{"formula": "L21 AlFe2Ta", "case": "biaxially strained by +1.6% in the (110) plane", "xc": "PET-OMat-S (machine-learned potential)", "volume [Å³ per atom]": 13.1}
{"formula": "TaAs2", "sg": "P6222", "case": "at 10 GPa", "xc": "HSE06", "volume [Å³ per atom]": 15.6}
{"formula": "ordered Cd0.5Hg0.5Te", "sg": "P-4m2", "case": "P = 8 GPa", "xc": "AM05", "volume [Å³ per atom]": 30.6}
{"formula": "GeTiO4", "sg": "Cc", "xc": "SevenNet-0 (machine-learned potential)", "volume [Å³ per atom]": 21.6}
{"formula": "Mg2SiO4", "sg": "Cmc21", "case": "at 10 GPa", "xc": "r2SCAN", "volume [Å³ per atom]": 8.3, "measured": "Mg2SiO4 (Pnma) at ambient pressure: volume 10.37 Å³/atom (diffraction)"}
{"formula": "SnCoMn2", "sg": "F-43m", "case": "biaxially strained by -1% in the (111) plane", "xc": "HSE06", "volume [Å³ per atom]": 15.0}
{"formula": "GaLiCs2Cl6", "sg": "P-3m1", "xc": "r2SCAN-L", "volume [Å³ per atom]": 26.8}
{"formula": "Zr2HfO6", "sg": "P-31m", "xc": "MACE-MPA-0+D3(BJ) (machine-learned potential)", "volume [Å³ per atom]": 12.6}
{"formula": "2H-AlAgO2", "case": "uniaxial [1-100] strain of +0.75%", "xc": "OFR2", "volume [Å³ per atom]": 11.0, "measured": "unstrained AlAgO2 (P63/mmc): volume 11.09 Å³/atom (diffraction)"}
{"formula": "InAuRhY", "sg": "Pmmm", "xc": "rev-vdW-DF2", "volume [Å³ per atom]": 19.6}
{"formula": "Cs2Cd2SSe2", "sg": "C2/m", "case": "-1% biaxial strain in the (100) plane", "xc": "PBEsol", "volume [Å³ per atom]": 32.2}
{"formula": "ZnCd2Al3Bi3S3", "sg": "Cm", "xc": "SevenNet-0 (machine-learned potential)", "volume [Å³ per atom]": 28.7}